Simulation summary

- monoclinic Co3NiB4 (cobalt nickel boride) (space group Pm): DFT (r2SCAN) G-modulus 150.3 GPa, Young's modulus of elasticity 389 GPa
- Heusler TmPd2In: DFT-PBE G-modulus 36 GPa, Young's modulus of elasticity 97 GPa
- BaSi7P10 (space group P1): DFT (r2SCAN) G-modulus 41.3 GPa, Young's modulus of elasticity 101 GPa
- cubic Tb2NH3 (space group Pn-3m): DFT-PBE G-modulus 61 GPa, Young's modulus of elasticity 152 GPa
- tetragonal La-Pt-In compound La2Pt2In (space group P4/mbm): DFT (r2SCAN) G-modulus 31 GPa, Young's modulus of elasticity 83 GPa
- tetragonal CrTaO4 (chromium tantalum oxide) (space group I41md): DFT (r2SCAN) G-modulus 115 GPa, Young's modulus of elasticity 296 GPa; vs measured: CrTaO4 (alloy, P42/mnm): shear modulus 107 GPa, Young's modulus 268 GPa
- orthorhombic La-Co-Zn compound LaCoZn2 (space group Cmcm): DFT-PBE G-modulus 26 GPa, Young's modulus of elasticity 70 GPa
- B2 FeRh (space group Pm-3m): DFT-PBE G-modulus 64 GPa, Young's modulus of elasticity 173 GPa; vs measured: Young's modulus 170 GPa (measured Young's modulus)
- monoclinic KTiTaO5 (potassium titanium tantalum oxide) (space group P21/m): DFT (r2SCAN) G-modulus 27 GPa, Young's modulus of elasticity 73 GPa
- cubic BeB5P3 (space group P-43m): DFT-PBE G-modulus 167 GPa, Young's modulus of elasticity 376 GPa
- orthorhombic V-Ir compound VIr2 (space group Immm): DFT-PBE G-modulus 148.7 GPa, Young's modulus of elasticity 383 GPa
- cubic Pt-Pb compound PtPb2 (space group Fm-3m): DFT (r2SCAN) G-modulus 16 GPa, Young's modulus of elasticity 44 GPa
- tetragonal NiV2N2 (nickel vanadium nitride) (space group I4/mmm): DFT (r2SCAN) G-modulus 123 GPa, Young's modulus of elasticity 312 GPa
- ScRh2In (space group Fm-3m): DFT (r2SCAN) G-modulus 82 GPa, Young's modulus of elasticity 211 GPa
- trigonal YbCd2Sb2 (ytterbium cadmium antimonide) (space group P-3m1): DFT (r2SCAN) G-modulus 21 GPa, Young's modulus of elasticity 55 GPa
- HoTiTa3C5 (space group R3m), no spin: DFT-PBE G-modulus 191 GPa, Young's modulus of elasticity 461 GPa
- BiFeO3 (space group Pcca): r²SCAN+U G-modulus 32.8 GPa, Young's modulus of elasticity 87 GPa
- B2 NdHg: DFT (r2SCAN) G-modulus 18 GPa, Young's modulus of elasticity 50 GPa
- trigonal Si4BiAs5 (space group P-3m1): r²SCAN+rVV10 G-modulus 24 GPa, Young's modulus of elasticity 58 GPa
- orthorhombic BaYAgTe3 (barium yttrium silver telluride) (space group Cmcm): r²SCAN+rVV10 G-modulus 20.7 GPa, Young's modulus of elasticity 53.1 GPa
- Al(OH)F2 (space group I41/amd): DFT (r2SCAN) G-modulus 58 GPa, Young's modulus of elasticity 140 GPa
- hexagonal ZrSe (zirconium selenide) (space group P63/mmc): DFT (r2SCAN) G-modulus 71 GPa, Young's modulus of elasticity 179 GPa
- rhombohedral LuZrNS (space group R3m): DFT-PBE G-modulus 106 GPa, Young's modulus of elasticity 258 GPa
- hexagonal Re-Pt compound Re3Pt (space group P63/mmc): DFT (r2SCAN) G-modulus 222 GPa, Young's modulus of elasticity 550 GPa
- rock-salt InN (space group Fm-3m): DFT (r2SCAN) G-modulus 110 GPa, Young's modulus of elasticity 275 GPa
- tetragonal TiV2C3 (titanium vanadium carbide) (space group I4/mmm): DFT (r2SCAN) G-modulus 216 GPa, Young's modulus of elasticity 523 GPa
- hexagonal KCd2Zn2Sb3 (potassium cadmium zinc antimonide) (space group P63/mmc): r²SCAN+rVV10 G-modulus 16 GPa, Young's modulus of elasticity 42 GPa
- orthorhombic AgSbTe (space group Pnma): r²SCAN+rVV10 G-modulus 9 GPa, Young's modulus of elasticity 26 GPa
- tetragonal Mo2RuB2 (molybdenum ruthenium boride) (space group P4/mbm): DFT (r2SCAN) G-modulus 160 GPa, Young's modulus of elasticity 412 GPa
- orthorhombic Ta5B6 (tantalum boride) (space group Cmmm): DFT-PBE G-modulus 213.8 GPa, Young's modulus of elasticity 516 GPa
- hexagonal La-Pt-In compound LaPt2In (space group P63/mmc): DFT (r2SCAN) G-modulus 36 GPa, Young's modulus of elasticity 97 GPa
- La2UO6 (space group C2/m): DFT (r2SCAN) G-modulus 61 GPa, Young's modulus of elasticity 161 GPa